First-principles data

| crystal | space group | case | method | remark | result | experiment |
|---|---|---|---|---|---|---|
| BeZn3TeS3 | Imm2 | Cm order with 42% unlike pairs | GGA-PBEsol | - | electron effective mass m* 0.21 m_e | - |
| Nb5Pb | Cmmm | - | PET-MAD-S 1.6 (machine-learned potential) | - | frequency of the lowest Γ-point optical mode (negative values denote imaginary frequencies) 64.94 1/cm | - |
| Ba2HfO9SrZr2 | P-3m1, #164 | - | GGA-PBEsol | - | atomic volume 14 A^3/atom | - |
| Al2Ga2N7Sc3 | I4mm, #107 | - | r²SCAN | - | electron effective mass m* 0.26 m_e | - |
| B4Cu2Mn | Immm, #71 | - | PBEsol+DMFT | - | calculated energy gap 0.0 eV | - |
| CSnTaZr | P-3m1, #164 | - | LAK | - | density of states N(E) averaged over approximately E_F ± 0.4 eV 0.357 states/eV per atom | - |
| manganese aluminum boride MAB phase | - | (100) plane strained biaxially by +2.4% | GGA-PBEsol | - | atomic volume 9 A^3/atom | unstrained Mn2AlB2 (Cmmm): volume = 9.35 Å³/atom (diffraction) |
| NaSb2Te4 | P3m1, #156 | - | PET-OMat-S (machine-learned potential) | doubtful: it includes the strain energy of another functional's geometry | heat of formation -0.1 eV/atom | - |
| Ga2BPAs2 | Imm2 | +1% biaxial strain in the (001) plane | r2SCAN+D3(BJ) | - | direction-averaged hole mass m_h (harmonic mean) 0.191 m_e; energy difference ΔE with respect to the unstrained lattice 1.959 meV per atom; mean in-plane stress (negative in compression) 1.698 GPa | - |
| Cs2F6NaSb | Fm-3m, #225 | - | HSE06+BSE | - | E_B of the lowest-lying direct exciton 1.587 eV; excitation energy of the lowest-lying bright excitonic state 4.077 eV; strong optical absorption onset E_onset at 10 μm⁻¹ 3.888 eV; reflectivity at 589 nm 6.622 %; 589 nm refractive index 1.693 | - |
| CsO8ScSe2 | P-3m1, #164 | - | HSE | - | electron effective mass m* 0.61 m_e | - |
| Pb4SeTe4Zn | I4/mmm, #139 | - | SCAN+rVV10 | - | heat of formation -0.3 eV/atom | - |
| BaCaIn2Rh4 | P2/m, #10 | under biaxial strain of +3.6% in the (001) plane, other dimensions fixed | PET-OMat-S (machine-learned potential) | - | energy difference ΔE with respect to the unstrained lattice 26.63 meV per atom; mean in-plane stress (negative in compression) 4.464 GPa | - |
| LaO6SbSn | P-31m, #162 | - | MACE-MPA-0 (machine-learned potential) | - | heat of formation -2.3 eV/atom | - |
| C2N2S3 | Pnma, #62 | - | optPBE-vdW | - | atomic volume 20 A^3/atom | volume = 19.37 Å³/atom (diffraction) |
| NiTa2F12 | P-1 | - | r2SCANh | - | net magnetic moment μ 0.1 μ_B/atom | - |
| Cd3Mg2S6Zn | P2/m, #10 | under uniaxial strain of -1% in the [001] direction | HSE06@PBE | - | calculated energy gap 1.1 eV | - |
| PbS2Zn | P3m1, #156 | under 2 GPa pressure | SevenNet-l3i5 (machine-learned potential) | - | atomic volume 26 A^3/atom | - |
| CoGe6La | P4/mmm, #123 | - | GGA-PBEsol | - | calculated energy gap 0.0 eV | - |
| C2H18HgN2O12S2 | P-1, #2 | under 1 GPa pressure | GW (G₀W₀@r2SCAN) | - | calculated energy gap 6.6 eV | - |
| Ag2LiSbSe4 | I-4, #82 | - | HSE | - | calculated E_g^dir 1.175 eV | - |
| K2NiF4-type Ca2GeO4 | I4/mmm | +1.5% biaxial strain in the (100) plane | WC | - | electron effective mass m* 0.41 m_e | - |
| iron indium sulfide | I-4, #82 | - | MACE-MPA-0 (machine-learned potential) | - | atomic volume 25 A^3/atom | - |
| CoGa4Ir3 | Im-3m, #229 | - | GGA-PBEsol | - | atomic volume 13 A^3/atom | - |
| Zn8SeTe7 | Pmm2 | - | BEEF-vdW | - | direction-averaged hole mass m_h (harmonic mean) 0.215 m_e; median energy of optical excitations 4.465 eV | - |
| cesium hexafluoroiridate(IV) | P-3m1, #164 | - | GGA-PBEsol | - | polycrystalline shear wave velocity 1.276 km s⁻¹; elastic Debye temperature θ_D 160.7 K | - |
| WSnS2Se2 | P-3m1 | - | r2SCAN-L | - | density of states N(E) averaged over approximately E_F ± 0.2 eV 0.263 states/eV per atom | - |
| HfPd2Al | P63/mmc | - | r²SCAN | - | calculated energy gap 0.0 eV | HfPd2Al (L2_1, Fm-3m): band gap = 0 eV (a metal, no gap) |
| SiCl3 | R-3 | - | r2SCAN+D3(BJ) | - | elastic modulus C33 21.21 GPa; elastic modulus C44 2.43 GPa; VRH Poisson's ratio 0.259 | - |
| chalcopyrite silver aluminum sulfide | I-42d, #122 | under 1 GPa pressure | GGA-PBEsol | - | atomic volume 20 A^3/atom | AgAlS2 (I-42d) at ambient pressure: volume = 20.80 Å³/atom (diffraction) |
| Al4NP2Sb | Amm2, #38 | applied [010]–[001] shear of +3% | HSE | - | calculated energy gap 0.0 eV | - |
| Be5Fe | F-43m, #216 | - | GGA-PBEsol | - | net magnetic moment μ 0.2 μ_B/atom | - |